{"formula": "tungsten digermanide", "sg": "I4/mmm, No. 139", "case": "at 1.5 GPa", "xc": "DFT (PBE)", "remark": "without LO-TO splitting", "top zone-centre optical mode [1/cm]": 264}
{"formula": "RuCoAl2", "sg": "Fm-3m, No. 225", "xc": "SevenNet-0 (machine-learned potential)", "remark": "without LO-TO splitting", "top zone-centre optical mode [1/cm]": 309}
{"formula": "Pb2TiSnO6", "sg": "P4mm", "xc": "MACE-MPA-0+D3(BJ) (machine-learned potential)", "remark": "without LO-TO splitting", "top zone-centre optical mode [1/cm]": 747}
{"formula": "Au2PdNiSi4", "sg": "Pm, No. 6", "xc": "MACE-MPA-0 (machine-learned potential)", "remark": "without LO-TO splitting", "top zone-centre optical mode [1/cm]": 315}
{"formula": "PdNi3Si2", "sg": "P-3m1", "xc": "SevenNet-0 (machine-learned potential)", "remark": "without LO-TO splitting", "top zone-centre optical mode [1/cm]": 372}
{"formula": "Al2GaSb2As", "sg": "P3m1", "xc": "PET-OMat-S (machine-learned potential)", "remark": "without LO-TO splitting", "top zone-centre optical mode [1/cm]": 346}
{"formula": "magnesium silicon nitride", "sg": "R3m, No. 160", "case": "on the lattice of MgGeN2", "lab value": "unstrained MgSiN2 (wurtzite-derived orthorhombic, Pna21): highest zone-centre phonon 1026 cm⁻¹ (powder, Raman)", "xc": "DFT (PBEsol)", "remark": "without LO-TO splitting", "top zone-centre optical mode [1/cm]": 983}
{"formula": "1T-platinum(IV) selenide", "sg": "P-3m1, No. 164", "xc": "rev-vdW-DF2", "remark": "without LO-TO splitting", "top zone-centre optical mode [1/cm]": 216}
{"formula": "stannic selenide", "case": "2D sheet, +2.4% biaxial strain in its plane", "xc": "SevenNet-l3i5 (machine-learned potential)", "remark": "without LO-TO splitting", "top zone-centre optical mode [1/cm]": 185}
{"formula": "PbGe2C3", "sg": "P3m1, No. 156", "xc": "DFT (PBEsol)", "remark": "without LO-TO splitting", "top zone-centre optical mode [1/cm]": 748}
{"formula": "zinc-blende indium monophosphide", "sg": "F-43m, No. 216", "case": "+1.5% biaxial strain in the (001) plane", "lab value": "InP (F-43m): highest zone-centre phonon 304 cm⁻¹ (at room temperature, by Raman scattering, on a single crystal)", "xc": "RPBE", "remark": "without LO-TO splitting", "top zone-centre optical mode [1/cm]": 269}
{"formula": "Pb4Al2TaNbO12", "sg": "I4/mmm, No. 139", "xc": "DFT (PBE)", "remark": "without LO-TO splitting", "top zone-centre optical mode [1/cm]": 882}
{"formula": "orthorhombic iridium monosilicide", "case": "+2.25% shear strain between [100] and [010]", "xc": "MACE-MPA-0 (machine-learned potential)", "remark": "without LO-TO splitting", "top zone-centre optical mode [1/cm]": 443}
{"formula": "ScAlN2", "sg": "P3m1, No. 156", "xc": "PET-MAD-S 1.6 (machine-learned potential)", "remark": "without LO-TO splitting", "top zone-centre optical mode [1/cm]": 779}
{"formula": "CrSi2", "sg": "Fm-3m", "lab value": "CrSi2 (P6422): highest zone-centre phonon 456 cm⁻¹ (single crystal, 295 K, circularly polarised Raman)", "xc": "PW91", "remark": "without LO-TO splitting", "top zone-centre optical mode [1/cm]": 307}
{"formula": "Mg3ZnO4", "sg": "Cmmm, No. 65", "case": "-2.4% uniaxial strain along [010]", "xc": "DFT (PBEsol)", "remark": "without LO-TO splitting", "top zone-centre optical mode [1/cm]": 562}
{"formula": "HfGeTiO6", "sg": "Imm2, No. 44", "xc": "MACE-MPA-0 (machine-learned potential)", "remark": "without LO-TO splitting", "top zone-centre optical mode [1/cm]": 649}
{"formula": "Na2FeO4", "sg": "Cmcm", "case": "-2.4% biaxial strain in the (001) plane", "xc": "PET-OMat-S (machine-learned potential)", "remark": "without LO-TO splitting", "top zone-centre optical mode [1/cm]": 869}
{"formula": "InGaAlP3", "sg": "P3m1, No. 156", "xc": "SevenNet-l3i5 (machine-learned potential)", "remark": "without LO-TO splitting", "top zone-centre optical mode [1/cm]": 394}
{"formula": "hcp rhenium", "sg": "P6_3/mmc, No. 194", "xc": "PET-OMat-S (machine-learned potential)", "remark": "without LO-TO splitting", "top zone-centre optical mode [1/cm]": 110}
{"formula": "NiAs-type nickel bismuthide", "case": "+2% uniaxial strain along [0001], other dimensions held", "xc": "DFT (PBEsol)", "remark": "without LO-TO splitting", "top zone-centre optical mode [1/cm]": 201}
{"formula": "rock-salt HgS", "sg": "Fm-3m", "lab value": "HgS (P3121): highest zone-centre phonon 342 cm⁻¹ (Raman and infrared spectroscopy)", "xc": "DFT-LDA", "remark": "without LO-TO splitting", "top zone-centre optical mode [1/cm]": 155}
{"formula": "strontium dihydride", "sg": "Fm-3m, No. 225", "xc": "DFT (PBE)", "remark": "without LO-TO splitting", "top zone-centre optical mode [1/cm]": 847}
{"formula": "Ta3VO10", "sg": "Amm2, No. 38", "case": "+3% shear strain between [001] and [100]", "xc": "DFT (PBEsol)", "remark": "without LO-TO splitting", "top zone-centre optical mode [1/cm]": 1015}
{"formula": "CoAuPb4", "sg": "I422", "xc": "MACE-MPA-0 (machine-learned potential)", "remark": "without LO-TO splitting", "top zone-centre optical mode [1/cm]": 115}
{"formula": "HgZnSTe", "sg": "P3m1, No. 156", "xc": "DFT-LDA", "remark": "without LO-TO splitting", "top zone-centre optical mode [1/cm]": 302}
{"formula": "InGaP2", "sg": "P3m1, No. 156", "lab value": "InGaP2 (alloy, F-43m): highest zone-centre phonon 372 cm⁻¹ (infrared transmission)", "xc": "DFT (PBE)", "remark": "without LO-TO splitting", "top zone-centre optical mode [1/cm]": 338}
{"formula": "Li2O", "sg": "Fm-3m", "case": "+3.6% biaxial strain in the (001) plane", "lab value": "unstrained Li2O (antifluorite, Fm-3m): highest zone-centre phonon 520 cm⁻¹ (powder, Raman spectroscopy)", "xc": "SevenNet-l3i5 (machine-learned potential)", "remark": "without LO-TO splitting", "top zone-centre optical mode [1/cm]": 504}
{"formula": "MnFePtNi9", "sg": "P4mm, No. 99", "xc": "SevenNet-0 (machine-learned potential)", "remark": "without LO-TO splitting", "top zone-centre optical mode [1/cm]": 272}
{"formula": "Zr2CN", "sg": "P4/mmm, No. 123", "case": "+3% uniaxial strain along [001], other dimensions held", "xc": "DFT-LDA", "remark": "without LO-TO splitting", "top zone-centre optical mode [1/cm]": 527}
{"formula": "germanium(IV) selenide", "sg": "I-42d, No. 122", "case": "+3% uniaxial strain along [001]", "xc": "PET-OMat-S (machine-learned potential)", "remark": "without LO-TO splitting", "top zone-centre optical mode [1/cm]": 278}
{"formula": "Ga2BC2", "sg": "I4/mmm, No. 139", "xc": "PET-OMAD-S (machine-learned potential)", "remark": "without LO-TO splitting", "top zone-centre optical mode [1/cm]": 1522}